Calculated properties

Task: estimate the hybrid DFT (HSE06) result for Zn3CdHg2O6 (space group Cm, no. 8).
Answer: cell volume per atom 13.0 Å3/atom

Task: estimate the AM05 result for Sn3Ge3Se3STe2 (space group Cm, no. 8) (remark: doubtful: it includes the strain energy of another functional's geometry).
Answer: E_f -0.31 eV atom⁻¹

Task: estimate the DFT (r2SCAN) result for the (110) surface of IrRh3 (space group Pmmm) (6.6 Å film).
Answer: work function Φ 5.14 eV

Task: estimate the r2SCAN+D3(BJ)+SOC result for Hf8CN7 (space group P2/m, no. 10).
Answer: near-Fermi-level density of states (DOS, window half-width ≈ 0.4 eV) 0.213 states/eV per atom

Q: What does DFT (PBEsol) give for the (11-20) surface of Sc2SbTe (space group P63/mmc) (8.2 Å film)?
A: The work function Φ is 4.01 eV.

Q: What does hybrid DFT (HSE06) give for metacinnabar (HgS)?
A: The computed largest spacing between adjacent energy levels near the Fermi level is 0.460 eV and the computed E_gap (HOMO-LUMO) is 0.460 eV.
As measured, HgS (F-43m) has an optical gap of 0.54 eV (film, absorption edge from transmission and reflection).

Q: What does DFT (PBEsol) give for Cd incorporated on the Al sublattice (Cd(Al)) in NbCo4Al (space group F-43m, no. 216) (1 in 4)?
A: The energy of substitution is 1.28 eV.

Q: What does PET-OMat-S (machine-learned potential) give for Ni incorporated on the Cu sublattice (Ni(Cu)) in Rh3CuAl4 (space group Pmmm, no. 47) (1 in 4)?
A: The energy of substitution is -0.76 eV.

Q: What does DFT (LDA) give for Pb incorporated on the P sublattice (Pb(P)) (next to 3 P) in P2Se (space group P21/m, no. 11) (1 in 16) (remark: doubtful: it includes the strain energy of another functional's geometry)?
A: The energy of substitution is 0.91 eV.

Q: What does DFT (r2SCAN) give for a neutral Ga vacancy in Ti2Rh2Ni2GaAl (space group P-4m2) (32-atom cell)?
A: The average outward displacement of the defect's nearest neighbors is -0.019 angstrom and the max. displacement of host atoms is 0.050 angstrom.

Q: What does DFT (LDA) give for Se incorporated on the O sublattice (Se(O)) in RaPdO2 (space group Cmcm, no. 63) (1 in 16)?
A: The computed largest spacing between adjacent energy levels near the Fermi level is 0.579 eV and the computed E_gap (HOMO-LUMO) is 0.579 eV.

Q: What does HISS give for a (001)-oriented surface of scheelite-type ScVO4 (13.2 Å film)?
A: The ionisation energy is 9.65 eV.